Computed values

- SrCaRu4P4 [Cmmm]: DFT (PBEsol) avg. distance from Ca to its 16 NNs 3.206 Å
- rhombohedral Cu2 In1 Sn4 [R-3m, #166], +2% equibiaxial strain in (11-20), other strain components zero: optB86b-vdW electronic DOS in a window of about ±0.2 eV centered on the Fermi energy 0.415 states/eV per atom
- hcp silver, [0001]–[11-20] shear strain: +4.5%: SCC-DFTB (tight binding) minimum optical phonon frequency ω_min at the Γ point (imaginary modes negative) 38.22 cm⁻¹
- In2BiSbSe4Te2 [Cm]: HSE06+D3(BJ) E_f -0.44 eV atom⁻¹
- orthorhombic Ag1 Cs1 Mg1 Se2 [Cmme, #67]: DFT (r2SCAN) density 4.599 g cm⁻³, ⟨d_NN⟩ 2.755 Å, a 6.411 Å, unit-cell edge length b 14.74 Å, lattice parameter c 6.466 Å, average distance from the Se site to its 3 nearest neighbors 2.560 Å
- rhombohedral Si1 Sn7 [R3m, #160], +1.5% equibiaxial strain in (11-20), other strain components zero: DFT (PBEsol) minimum optical phonon frequency ω_min at the Γ point (imaginary modes negative) 29.58 cm⁻¹
- trigonal C3 Hf2 Mo1 [P3m1, #156]: PET-OMat-S (machine-learned potential) elastic stiffness constant C44 36.54 GPa, polycrystalline Poisson's ratio ν (Hill average) 0.394, polycrystalline longitudinal sound velocity 4.960 km/s, transverse acoustic velocity v_T in polycrystalline form 2.078 km/s, Debye temperature from elastic constants 284.9 K
- rock-salt calcium telluride, under biaxial strain of -3.6% in the (001) plane: PBEsol+D3(BJ) V/N 27.8 Å3/atom; vs experiment: unstrained CaTe (Fm-3m): volume 31.93 Å³/atom (diffraction)
- trigonal Cd3 Hg2 S8 Zn3 [P3m1, #156], pressure: 4.5 GPa: PBEsol+D3(BJ) calculated energy gap 0.65 eV
- monoclinic SnBr2 (tin(II) bromide) [C2/m, #12], under uniaxial strain of +1.5% in the [100] direction: r²SCAN+rVV10 maximum first-shell Sn–neighbour separation r_max 3.048 Å
- orthorhombic C3 Sn7 [Imm2, #44]: PET-OMat-S (machine-learned potential) E_f 0.63 eV atom⁻¹
- tetragonal Al4 As2 In1 N3 [I-4m2, #119]: DFT (PBEsol) V/N 15.1 Å3/atom
- ZnIn3AsTe4 [P1]: DFT (r2SCAN) V/N 33.0 Å3/atom
- orthorhombic O8 Pd1 Pt1 Ru2 [Immm, #71]: DFT (PBEsol) a 6.278 Å, unit-cell edge length b 6.342 Å, lattice parameter c 6.356 Å, density 8.289 g cm⁻³, ⟨d_NN⟩ 1.938 Å
- chalcopyrite cadmium tin arsenide: hybrid DFT (HSE06) calculated minimum direct band gap 0.262 eV; vs experiment: band gap 0.26 eV (chalcopyrite, 298 K)
- tetragonal Cd2 O1 Se1 [I-42d, #122]: hybrid DFT (HSE06) V/N 21.6 Å3/atom